Within GGA-PBEsol, Ba$_{3}$Sc$_{2}$S$_{6}$ (space group I4/mmm) is found to have an electron effective mass of 0.96 m₀.
Cu$_{5}$Ga (space group Cmmm) (+2% biaxial strain in the (001) plane) was studied in GGA-PBEsol (remark: doubtful), where its E(ε) − E(0) equals 4.363 meV atom⁻¹.
Within HSE, TaZr$_{2}$Ge$_{6}$ (space group C222) is found to have a near-Fermi-level density of states (DOS, window half-width ≈ 0.2 eV) of 0.254 states/eV per atom.
Co$_{6}$ZnGaSn$_{4}$ (space group P6/mmm) was studied in r²SCAN (remark: doubtful), where its heat of formation equals 0.03 eV/atom.
IrB (space group Cmcm) was studied in r²SCAN, where its near-Fermi-level density of states (DOS, window half-width ≈ 0.2 eV) equals 0.180 states/eV per atom and its average Fermi velocity equals 6.202 10⁵ m/s.
Within N12-SX, ordered Ge$_{0.75}$Si$_{0.25}$ (space group P3m1) (+2% biaxial strain in the (0001) plane, other dimensions held) is found to have a calculated E$_{g}$ (direct) of 0.481 eV.
Within GGA-PBEsol, chalcopyrite ZnSiP$_{2}$ (+1.6% uniaxial strain along [100]) (remark: without LO-TO splitting) is found to have a highest Γ-point phonon frequency of 480 cm^-1. Measurements on unstrained ZnSiP2 (I-42d) find a highest zone-centre phonon of 494 cm⁻¹ (optical phonon spectroscopy).
Within GGA-PBEsol, Ag2In2SnSb (space group P-4m2) is found to have an elastic stiffness constant C$_{33}$ of 77.85 GPa, an elastic stiffness constant C$_{44}$ of 2.34 GPa, a direction-averaged Drude plasma frequency of 6.492 eV, a basal-plane Drude plasma energy ħω_p of 6.494 eV, a ħω_p,c of 6.490 eV and a directionally averaged resistivity–mean free path product of 12.44 10⁻¹⁶ Ω m².
AuAl (space group P$\bar{6}$m2) was studied in GGA-PBEsol, where its volume per atom equals 18.3 Å^3/atom.
Within GFN1-xTB (tight binding), PbGeSi$_{6}$ (space group Amm2) is found to have a G$_{Hill}$ of 29.44 GPa, an aggregate Young's modulus Y (VRH) of 76.21 GPa, a VRH Poisson's ratio of 0.294, a longitudinal wave velocity of the polycrystalline aggregate of 5.161 km/s, a shear sound speed (polycrystalline) of 2.786 km/s and a Debye temperature Θ$_{D}$ from the average sound velocity of 318.6 K.
Within r2SCAN+D3(BJ), Po$_{3}$SeS$_{5}$ (space group P1) is found to have a heat of formation of -0.07 eV/atom.
Within PBEsol+DMFT, Pt$_{2}$Co$_{4}$AlGa$_{5}$ (space group I4/mmm) is found to have a maximum long-time d-shell magnetic moment in the paramagnetic phase of 0.099 Bohr magnetons, a max. d-shell μ$_{inst}$ of 1.350 Bohr magnetons and a quasiparticle mass renormalisation of 1.282.
Within vdW-DF3-opt1, ScClI$_{2}$ (space group C2/m) is found to have a volume per atom of 34.3 Å^3/atom.
Sn$_{3}$CdO$_{4}$ (space group Amm2) was studied in LAK (remark: doubtful: it includes the strain energy of another functional's geometry), where its heat of formation equals -1.34 eV/atom.
Within HSE, MgCd2ZnO4 (space group R3m) is found to have a density of 5.605 g cm⁻³, an average nearest-neighbor distance ⟨d$_{NN}$⟩ of 2.041 angstrom, an a-axis length of 3.384 angstrom, a lattice parameter c of 33.92 angstrom and an average distance from the O site to its 4 nearest neighbors of 2.093 angstrom.
K$_{3}$Ag$_{3}$Bi$_{2}$ (space group R$\bar{3}$m) was studied in r2SCAN+D3(BJ)-ATM+SOC, where its volume per atom equals 31.0 Å^3/atom.